With PBEsol+SOC, we obtain for AgAlPd2 (space group P4/mmm, no. 123) a density of states within about 0.2 eV of the Fermi level of 0.304 states/eV per atom and a mean Fermi velocity of 8.585 10⁵ m/s.
With PBEsol, we obtain for D022 VPt3 (space group I4/mmm) (+1.5% uniaxial strain along [110]) a lowest optical phonon at the zone centre (negative if imaginary) of 115.2 cm⁻¹.
Calculations on Se4SnZn2 (space group I-42m, no. 121) with r2SCAN+D3(BJ) yield a mean electron mass of 0.18 electron masses.
With r2SCAN, we obtain for C2NNb6 (space group P312, no. 149) a density of states within about 0.4 eV of the Fermi level of 0.375 states/eV per atom, a highest zone-centre vibration of the computed cell of 641.1 cm⁻¹ and an energy of mixing from Nb2N and Nb2C in the P-31m structure of -12.54 meV/atom.
Calculations on WC-type CMo (biaxially strained by -2% in the (0001) plane) with AM05 yield a volume of 9.8 Å³ per atom.
Calculations on FKO4SZn (space group C2/c, no. 15) with GW (G0W0@r2SCAN) yield a calculated smallest direct gap of 7.385 eV.
With r2SCAN, we obtain for AsGa6N2P2Sb (space group P1, no. 1) (same cell size and shape as Al6N2P2SbAs) a lowest optical phonon at the zone centre (negative if imaginary) of 73.50 cm⁻¹.
With HISS, we obtain for Y5Zn (space group P4/mmm, no. 123) a volume of 31.0 Å³ per atom.
Calculations on Ag4Au (space group I4/m, no. 87) (at 5 GPa) with r2SCAN yield a volume of 16.6 Å³ per atom.
With LDA, we obtain for TiOs2Ge (space group Fm-3m) an energy of formation of -0.41 eV per atom.
With M05-2X, we obtain for InRbTe2 (space group I4/mcm, no. 140) a calculated smallest direct gap of 4.698 eV.
With r2SCAN, we obtain for O2Pb (space group C2/m, no. 12) (+3% strain applied along the [010] axis) a volume of 14.7 Å³ per atom. As measured, unstrained O2Pb (P42/mnm) has a volume of 13.88 Å³/atom (diffraction).
Calculations on CsF6GeLi (space group P312, no. 149) (biaxially strained by +1.5% in the (0001) plane) with BEEF-vdW yield an energy relative to the unstrained cell of 0.726 meV/atom and a mean in-plane stress, positive in tension of 0.720 GPa.
Calculations on AgCsSe (space group P4/nmm, no. 129) with r2SCAN yield a lowest optical phonon at the zone centre (negative if imaginary) of 29.51 cm⁻¹.
Calculations on Ag2BeSnTe4 (space group I-4, no. 82) with r2SCAN yield a density of 5.844 g/cm³, a mean distance to the nearest neighbour of 2.584 Å, a lattice constant a of 6.347 Å, a lattice constant c of 12.05 Å and a mean distance from Ag to its 4 nearest neighbours of 2.793 Å.
With PBEsol, we obtain for Pb3CdSe4 (space group C2/m) (-2.25% biaxial strain in the (010) plane, other dimensions held) a lowest optical phonon at the zone centre (negative if imaginary) of 50.58 cm⁻¹.